Calculated properties

| Crystal | Symmetry | System | Functional | Remark | Volume [Å3/atom] | lab value |
|---|---|---|---|---|---|---|
| Cs₂ScAlTe₄ (cesium scandium aluminum telluride) | #5 | +3% biaxial strain in the (001) plane | SOGGA11 | doubtful: it relaxed to a cell whose proportions differ from the given one's by over 8% | 60.2 | - |
| Ta₂Te (tantalum telluride) | #129 | - | rVV10 | - | 22.4 | - |
| Hf2ZrN | Cmmm | +1.2% uniaxial strain along [010] | rMS-RPBEl | - | 17.7 | - |
| strontium hexafluorozirconate | #225 | - | r²SCAN0 | - | 21.6 | - |
| Ta-V-Rh compound TaV₃Rh₄ | #139 | - | DFT-PBEsol | - | 13.8 | - |
| Ba-Mg-Hg-Al compound BaMgHg₂Al₂ | #164 | - | DFT-HSE06 | - | 25.1 | - |
| AlInTe2 | Cm | - | DFT-PBEsol | - | 27.3 | - |
| SnVS₄ (tin vanadium sulfide) | #10 | - | HSE06+D3(BJ) | doubtful: the cell isn't fully relaxed | 19.5 | - |
| VRu₂Si (vanadium ruthenium silicide) | #123 | - | DFT (LDA) | - | 12.4 | - |
| Ge₃Si₅ | #160 | +1.6% uniaxial strain along [0001] | DFT-HSE06 | - | 21.3 | - |
| V₃PdN (vanadium palladium nitride) | #221 | - | DFT-PBEsol | - | 11.8 | - |
| Au₂Ag₈InSb (gold silver indium antimonide) | #12 | at 5 GPa | HSE12 | - | 17.7 | - |
| In₄Se₃S | #160 | -1% biaxial strain in the (0001) plane | r²SCAN+D3(BJ) | - | 28.4 | - |
| BaLaTeS | #12 | - | HSEsol | - | 31.8 | - |
| sulfur trioxide | #14 | - | r²SCAN+rVV10 | - | 12.7 | volume = 13.78 Å³/atom (diffraction) |
| K₂Mg₂Si₂O₇ | #162 | - | LAK | - | 11.4 | - |
| Ru-Rh-Ag compound Ru₃Rh₂Ag | #156 | - | optB88-vdW | - | 14.6 | - |
| ZnCdSSe | #8 | at 1 GPa | DFT-r2SCAN | - | 23.6 | - |
| Ca₃Sb₂S₄Te₂ | #166 | -1.5% biaxial strain in the (0001) plane | r²SCAN+D3(BJ) | - | 25.7 | - |
| Sc₂TiAlN (scandium titanium aluminum nitride) | #123 | - | DFT-PBEsol | - | 15.6 | - |
| NaIn2GaBr4 | P2/m | - | DFT-PBEsol | - | 30.8 | - |
| NbF2Cl2 | P2/c | at 4.5 GPa | optPBE-vdW | - | 17.8 | - |
| Ti₂WSi₆ (titanium tungsten silicide) | #21 | - | WC | - | 13.7 | - |
| In-Sn compound In₅Sn | #65 | - | DFT-HSE06 | - | 26.8 | - |